| Compound | Space group | Theory | Remark | Ratio of bulk to shear moduli (K/G) | Compressional wave velocity [km/s] | Transverse speed of sound [km/s] | Average sound velocity [km/s] | θD [K] | Amorphous limit of the lattice thermal conductivity [W/m·K] | measured |
|---|---|---|---|---|---|---|---|---|---|---|
| Ca3Si9B36C | R3m | r2SCAN | - | 1.08 | 12.0 | 7.72 | 8.47 | 1169 | 3.3 | - |
| Y3VPt12 | P4/mmm | r2SCAN | metallic, and in good metals electrons carry most of the heat | 2.43 | 4.29 | 2.21 | 2.48 | 289 | 0.75 | - |
| AuPd2La2 | Cmmm | r2SCAN | metallic, and in good metals electrons carry most of the heat | 4.57 | 3.31 | 1.36 | 1.54 | 159 | 0.40 | - |
| CsRbSiTe3 | C2/m | r2SCAN+rVV10 | - | 2.36 | 2.20 | 1.14 | 1.28 | 110 | 0.21 | - |
| Fe2Y2Ge2C | C2/m | r2SCAN | metallic, and in good metals electrons carry most of the heat | 1.80 | 5.33 | 3.01 | 3.35 | 391 | 0.97 | - |
| Ti5Ru4Cu | P4/mmm | r2SCAN | metallic, and in good metals electrons carry most of the heat | 2.14 | 6.40 | 3.44 | 3.84 | 470 | 1.2 | - |
| Zr2As2SeS | Imm2 | r2SCAN | metallic, and in good metals electrons carry most of the heat | 1.51 | 5.61 | 3.33 | 3.68 | 404 | 0.93 | - |
| Rh7Sr4P6 | Im-3m | r2SCAN | metallic, and in good metals electrons carry most of the heat | 1.73 | 4.95 | 2.82 | 3.14 | 358 | 0.87 | - |
| SnV2 | I4/mmm | r2SCAN | - | 1.33 | 5.57 | 3.41 | 3.76 | 441 | 1.1 | - |
| AgPdO2 | C2/m | r2SCAN | - | 2.92 | 3.96 | 1.92 | 2.16 | 269 | 0.76 | - |
| Co3Mn | P4/mmm | r2SCAN | metallic, and in good metals electrons carry most of the heat | 1.70 | 6.13 | 3.52 | 3.91 | 515 | 1.4 | - |
| HgAg2GeTe2Se2 | C2 | r2SCAN+rVV10 | - | 2.60 | 2.73 | 1.38 | 1.54 | 151 | 0.33 | - |
| CH7F5N6O2S | P-1 | r2SCAN+rVV10 | - | 2.40 | 3.65 | 1.89 | 2.11 | 299 | 0.94 | - |
| zircon-type ZrSiO4 | - | r2SCAN | - | 2.13 | 8.91 | 4.79 | 5.35 | 717 | 2.1 | longitudinal speed of sound 8.935 km/s (zircon, single crystal, 298 K, Hill average from single-crystal elastic constants, ultrasonic pulse), transverse speed of sound 4.828 km/s (zircon, single crystal, 298 K, Hill average from single-crystal elastic constants, ultrasonic pulse), mean speed of sound 5.351 km/s (measured elastic constants), Debye temperature 725 K (zircon, derived from elastic constants) |
| SrScSi | P4/nmm | r2SCAN | metallic, and in good metals electrons carry most of the heat | 1.38 | 5.23 | 3.18 | 3.51 | 347 | 0.71 | - |
| Ga6PtRhBa2 | R-3m | r2SCAN | metallic, and in good metals electrons carry most of the heat | 1.93 | 4.23 | 2.34 | 2.61 | 276 | 0.63 | - |
| Mg3TeSe2 | Cc | r2SCAN+rVV10 | - | 2.94 | 4.38 | 2.12 | 2.38 | 232 | 0.52 | - |
| PdLa2Te | Cmcm | r2SCAN+rVV10 | metallic, and in good metals electrons carry most of the heat | 2.66 | 3.65 | 1.83 | 2.05 | 197 | 0.42 | - |
| α-GaPO4 | P3121 | r2SCAN | - | 1.42 | 4.77 | 2.87 | 3.18 | 404 | 1.1 | - |
| ZnCuNiMg | F-43m | r2SCAN | metallic, and in good metals electrons carry most of the heat | 2.94 | 4.98 | 2.41 | 2.71 | 343 | 0.99 | - |
| Ga6Mn6Sc | Imm2 | r2SCAN | metallic, and in good metals electrons carry most of the heat | 1.33 | 5.07 | 3.11 | 3.43 | 412 | 1.0 | - |
| Co2MgSrF8 | P2/m | r2SCAN+U | - | 2.15 | 5.16 | 2.76 | 3.09 | 390 | 1.1 | - |
| WV2Nb2 | Cmcm | r2SCAN | metallic, and in good metals electrons carry most of the heat | 3.05 | 5.12 | 2.45 | 2.75 | 327 | 0.89 | - |
| Zn4Pt3Ni2 | C2/m | r2SCAN | metallic, and in good metals electrons carry most of the heat | 3.55 | 4.38 | 1.98 | 2.23 | 280 | 0.82 | - |